Simulation summary

| formula | space group | case | method | remark | result | expt. |
|---|---|---|---|---|---|---|
| spinel Sc$_{2}$ZnO$_{4}$ | - | bands: hse06, direction: fastest, kelvin: 300, field: 300, length: 50, height: 0.01 | ensemble Monte Carlo (on r²SCAN's valleys corrected by HSE06, with an input set by hand) | with an input chosen by hand | electron peak velocity v$_{peak}$ 0.92 10⁷ cm/s; field required for 90% of maximum electron velocity 1600 kV/cm; electron drift velocity at 300 kV/cm 0.53 10⁷ cm/s; mean electron energy ⟨E⟩ (F = 300 kV/cm) 0.063 eV; average electron velocity over the first 50 nm at 300 kV/cm 0.51 10⁷ cm/s; electron mobility parallel to the electric field (Monte Carlo) 51 cm²/(V s) | - |
| Sn$_{2}$MgCaAs$_{4}$ | #82 | - | r²SCAN+rVV10 | - | phonon thermal conductivity κ$_{ph}$ in the direction where it is highest, from the Boltzmann equation with r2SCAN at room temperature 1.86 W/m·K | - |
| Sr3GeN3 | R-3 | - | r2SCAN | - | E$_{form}$ -0.8 eV atom⁻¹ | - |
| Ba$_{2}$CuAs$_{2}$O$_{8}$ | #12 | - | r²SCAN+U | - | calculated E$_{gap}$ 2.5 eV | - |
| In$_{2}$GeS | #122 | - | HSE06 | - | calculated E$_{gap}$ 0.7 eV | - |
| AuHgSeF | #11 | - | r2SCAN | - | E$_{form}$ -0.7 eV atom⁻¹ | - |
| AlCa$_{3}$Sb$_{3}$ | #62 | - | HSE06 | - | calculated E$_{gap}$ 0.8 eV | band gap = 0.65 eV |
| Ga$_{3}$AgAs$_{2}$Se$_{2}$ | #115 | - | HSE06 | - | calculated smallest valence-to-conduction band separation at the same k-point 1.00 eV | - |
| SnAuK | #62 | (101) slab | r2SCAN | - | electron work function 2.1 eV | - |
| Mg5SeS4 | R-3m | - | HSE06 | - | calculated E$_{gap}$ 3.0 eV | - |
| InSb$_{3}$Te$_{6}$ | #11 | - | HSE06 | - | calculated E$_{gap}$ 0.3 eV | - |
| FeNb$_{8}$ | #69 | - | r²SCAN+rVV10 | - | largest local moment 2.11 μ_B; net magnetization 0.00 T; spin polarization ratio at the Fermi energy (absolute value) 0.00 %; energy gain of the FM state over the most stable alternative spin configuration -19 meV per magnetic atom | - |
| In$_{2}$TeS$_{4}$ | #12 | carriers: both | HSE06 with spin-orbit coupling where it matters, over all directions | - | conduction-band effective mass 0.25 m_e | - |
| La2Sn2O7 | Fd-3m | (110) surface | r2SCAN | - | ionization energy 5.7 eV | - |
| rock-salt TiC | Fm-3m | - | PBEsol | - | bulk resistivity at room temperature 12 μΩ·cm | resistivity = 68 μΩ cm (295 K, handbook value) |
| NbCuO$_{3}$F | #2 | temperature: 300, mass of: Cu, mass: 200.0 | Boltzmann equation in the hybrid HSE06, with Cu's mass set to 200 | without scattering by spins | lattice thermal conductivity along the b axis at room temperature from the Boltzmann transport equation in HSE06 with the atomic mass of one element changed 4.43 W/m·K; c-axis κ$_{L}$ at room temperature (HSE06, phonon BTE, one element's mass modified) 7.47 W/m·K | - |
| SrLi$_{2}$SiO$_{4}$ | #121 | - | DD-r²SCANH with spin-orbit coupling | - | calculated E$_{gap}$ 9.0 eV | - |
| Sb$_{2}$Te$_{3}$ | #166 | - | LDA | - | E$_{form}$ -0.1 eV atom⁻¹ | formation enthalpy = -56.5 kJ/mol (rhombohedral, 298 K) |
| cubic SnRb$_{2}$I$_{6}$ | - | - | HSE06 | - | calculated smallest valence-to-conduction band separation at the same k-point 0.85 eV | - |
| SnCdAg$_{2}$Se$_{3}$S | #8 | (001) slab | r²SCAN+rVV10 | may be polar | surface energy σ 0.9 J/m^2 | - |
| MoHf$_{2}$O$_{6}$ | #2 | - | r²SCAN+U | - | calculated smallest valence-to-conduction band separation at the same k-point 1.57 eV | - |
| MAB phase AlMn$_{2}$B$_{2}$ | #65 | - | r²SCAN, at 300 K with vibrations | - | V(300 K) from r2SCAN with phonon contributions 9.76 Å³/atom | volume = 9.35 Å³/atom (diffraction) |
| AlCuTe$_{2}$ | #122 | - | B3LYP | - | static dielectric constant ε$_{0}$ 10 | - |
| Pt$_{2}$CuSe$_{4}$ | #10 | temperature: 300, mass of: Cu, mass: 200.0 | Boltzmann equation in r²SCAN+rVV10, with Cu's mass set to 200 | - | average phonon linewidth-to-frequency ratio at room temperature from the r2SCAN Boltzmann transport equation with the mass of one element modified 1.23 %; relative coherence contribution to the lattice thermal conductivity at room temperature (BTE, r2SCAN, one element's mass changed) 2.66 %; four-phonon contribution to the total scattering rate of heat-carrying phonons at room temperature with one element's mass modified (BTE, r2SCAN) 8.1 %; mean free path Λ$_{50}$ at which the normalized cumulative κ$_{lat}$ reaches 0.5 (r²SCAN BTE, one element's mass modified, T = 300 K) 131.7 nm | - |
| GaInAg$_{2}$Se$_{4}$ | #82 | - | r²SCAN+rVV10 | - | E$_{form}$ -0.5 eV atom⁻¹ | - |
| MgLi$_{2}$H$_{4}$ | #55 | - | r²SCAN+rVV10 | - | modulus of elasticity in shear 32 GPa; elastic modulus 75 GPa | - |
| Ga$_{2}$CS | #122 | temperature: 300, mass of: Ga, mass: 27.0 | Boltzmann equation in r²SCAN, with Ga's mass set to 27 | - | average lattice thermal conductivity at room temperature (BTE, r2SCAN) with the atomic mass of one element changed 44.65 W/m·K; phonon thermal conductivity κ$_{ph}$ in the highest-κ direction at room temperature, from the Boltzmann equation with r2SCAN and a modified mass for one element 50.92 W/m·K; smallest principal component of the lattice thermal conductivity tensor at room temperature from the Boltzmann transport equation with r²SCAN and a modified mass for one element 41.52 W/m·K; ratio of maximum to minimum directional lattice thermal conductivity at room temperature from the Boltzmann transport equation with r2SCAN and an altered atomic mass for one element 1.23; orientationally averaged lattice thermal conductivity κ$_{l}$ at room temperature with monoisotopic elements and mass substitution on one species (Peierls–Boltzmann equation, r2SCAN) 46.36 W/m·K; average phonon linewidth-to-frequency ratio at room temperature from the r2SCAN Boltzmann transport equation with the mass of one element modified 0.40 % | - |
| Mg$_{2}$Si | #225 | - | an optimally tuned hybrid | - | calculated E$_{gap}$ 0.6 eV | band gap = 0.78 eV (antifluorite, indirect, extrapolated to 0 K, electrical measurements) |
| Cu$_{2}$Th$_{3}$Ge$_{4}$ | #12 | - | the Boltzmann equation for a metal (r²SCAN, scaled by Ziman's formula, with PBEsol's spin-orbit correction) | - | Ziman resistivity ρ$_{e}$-ph at T = 77 K (r²SCAN plus SOC correction, if any) 11.96 μΩ·cm | - |
| Be$_{2}$GeSiP$_{4}$ | #82 | - | r²SCAN+rVV10 | - | bulk modulus 97 GPa | - |
| Ti$_{8}$C$_{5}$ | #166 | - | r2SCAN | - | bulk modulus 180 GPa | - |
| monoclinic BiSrO$_{3}$ | - | - | HSE06 | - | volume 15 Å³/atom | volume = 15.38 Å³/atom (diffraction) |